How well do first-principles methods describe C9H9Br2CuN2 (C2/m)?

Volume
- calculated, r2SCAN+rVV10: 11.11 Å³/atom
- lab: 11.66 Å³/atom (293 K, diffraction)